Simulation summary

DFT (PBEsol) gives Cu₄MnMgSi₂S₈ (space group Pm) a Hill shear modulus of 29.04 GPa, an aggregate Young's modulus Y (VRH) of 78.17 GPa, a highest Γ-point phonon frequency of the simulation cell of 509.3 cm⁻¹, a maximum spin magnetic moment on a single atom of 4.056 Bohr magnetons, an enthalpy of mixing ΔH_mix from the Pmn21 end members MgCu₂SiS₄ and MnCu₂SiS₄ of 0.420 meV per atom and a VRH Poisson's ratio of 0.346.
PET-OMAD-S (machine-learned potential) predicts that Ca3As2 (space group P-3m1) has a cell volume per atom of 26.8 Å^3/atom.
HSE03+SOC gives Zr₂PSeS (space group P2/m) (remark: doubtful: it includes the strain energy of another functional's geometry) an enthalpy of mixing ΔH_mix from the R3̄m end members Zr₂PS₂ and Zr₂PSe₂ of -0.280 meV per atom.
r2SCAN+SOC gives CuPd3 (space group I4/mmm) a cell volume per atom of 14.2 Å^3/atom.
DFT (PBEsol) gives SnGe₃O₈ (space group C2/m) a cell volume per atom of 10.1 Å^3/atom.
DFT (PBEsol) gives the aluminum scandium indium nitride AlScIn₂N₄ (space group Cm) a formation enthalpy of -0.69 eV/atom.
vdW-DF3-opt2 gives GaCuSeTe (space group I2₁2₁2₁) ((100) plane strained biaxially by +0.8%) a cell volume per atom of 24.9 Å^3/atom.
DFT (PBEsol) predicts that the vanadium gallium nitride V₂GaN (space group R3̄m) has a computed energy gap of 0.00 eV.
GFN1-xTB (tight binding) gives lonsdaleite germanium (uniaxially strained by -2% along [11̄00]) a cell volume per atom of 24.1 Å^3/atom. Experiment gives unstrained Ge (Fd-3m) a volume of 22.64 Å³/atom (298 K, diffraction).
SevenNet-l3i5 (machine-learned potential) gives Sc3AgAl2 (space group P4/mmm) a formation enthalpy of -0.43 eV/atom.
evGW0@PBEsol predicts that yttrium orthoscandate (space group R3c) has a computed lowest direct band-gap energy E_dir of 6.737 eV.
r2SCAN+D3(BJ) gives paratellurite (tellurium(IV) oxide) ((110) plane strained biaxially by -3%) a computed lowest direct band-gap energy E_dir of 3.418 eV. Experiment gives unstrained TeO2 (alpha-TeO2 (paratellurite), P41212) a smallest direct gap of 3.79 eV (powder, diffuse reflectance spectroscopy).
hybrid DFT (HSE06) predicts that B2 RuAl (space group Pm-3m) (-1.5% uniaxial strain along [111]) has a DOS within ~0.2 eV of E_F of 0.621 states/eV per atom, an average Fermi velocity of 6.785 10⁵ m/s, an elastic strain energy of 3.523 meV per atom and a tension-positive uniaxial stress of -5.776 GPa.
hybrid DFT (HSE06) predicts that Zn3WN4 (space group I-42m) has a computed energy gap of 3.29 eV. As measured, Zn3WN4 (Pmn21) has a band gap of 4.0 eV (powder, diffuse reflectance).
optB88-vdW gives intermetallic GaAuBi₂ (space group R3m) a DOS within ~0.2 eV of E_F of 0.565 states/eV per atom and an average Fermi velocity of 5.603 10⁵ m/s.
PET-OMat-S (machine-learned potential) gives intermetallic SrPt₄In (space group F4̄3m) an isotropic aggregate V_P of 3.576 km s⁻¹, a transverse sound velocity v_t of the polycrystalline aggregate of 1.697 km s⁻¹ and an elastic Debye temperature θ_D of 211.7 K.